Formula	Space group	Case	experiment	Functional	Volume [Å^3/atom]
Cd3Hg2ZnTe6	Cm	-1.5% biaxial strain in the (001) plane	-	DFT (r2SCAN)	34
monoclinic Mg3S2Se	Cm, No. 8	-	-	hybrid DFT (HSE06)	24
triclinic Ba2HfBiO6	P-1, No. 2	(010) plane strained biaxially by -2.4%	-	DFT (PBEsol)	15
tetragonal PtAg3	I4/mmm, No. 139	-	-	HSE12+SOC	17
rhombohedral NiGaF6	R-3, No. 148	ISPIN = 1	-	DFT (PBEsol)	11
HfNbPt2S8	P2/m	-	-	rev-vdW-DF2	20
ZnGa2S2TeSe	P1	-	-	DFT (PBEsol)	24
Ag2B	P63/mmc	-	-	DFT (PBEsol)	14
triclinic C6H12Se2	P-1, No. 2	at 1 GPa	-	PET-MAD-S 1.6+D3(BJ) (machine-learned potential)	9
rhombohedral HfWTi3C5	R3m, No. 160	at 6 GPa	-	PET-MAD-S 1.6 (machine-learned potential)	10
TmBi2O4Cl	P4/mmm	-	volume = 16.29 Å³/atom (diffraction)	hybrid DFT (HSE06)	17
monoclinic C10H2Cl2O2S2	C2/c, No. 15	-	-	r2SCAN+D3(BJ)	14
cubic Rh2AgGe	Pm-3m, No. 221	-	-	DFT (PBEsol)	14
trigonal Zr3S2Se2Te2	P-3m1, No. 164	(0001) plane strained biaxially by -1%	-	rev-vdW-DF2	25
monoclinic Sr2Ge3Se8	C2/m, No. 12	at 1 GPa	-	DFT (r2SCAN)	26
orthorhombic Mo2Co3Si4	Imm2, No. 44	(001) plane strained biaxially by +3.6%	-	DFT (r2SCAN)	14
orthorhombic MgGa2SnN4	Pmm2, No. 25	-	-	DFT (r2SCAN)	13
AgI3	R-3m	at 1.5 GPa	-	MS0	37
tetragonal Cs2SeCl2Br4	I4/mmm, No. 139	-	-	DFT (r2SCAN)	34
trigonal In3Ag2Co2Sb3	P3m1, No. 156	-	-	AM05	21
1T-hafnium ditelluride	-	(0001) plane strained biaxially by -2.4%	-	r2SCAN+D3(BJ)	30
tetragonal HfOSe	P4/nmm, No. 129	(110) plane strained biaxially by -0.75%	-	DFT (PBEsol)	14
trigonal MgHg7S4Se4	P3m1, No. 156	(11-20) plane strained biaxially by -1.2%	-	DFT (PBEsol)	27
tetragonal Cs2SnCl4I2	I4/mmm, No. 139	-	-	DFT (PBEsol)	35